## tetragonal BaTiO3
r2SCAN meta-GGA results
average volume per atom: 13.0 Å3/atom
measured: volume = 12.86 Å³/atom (diffraction)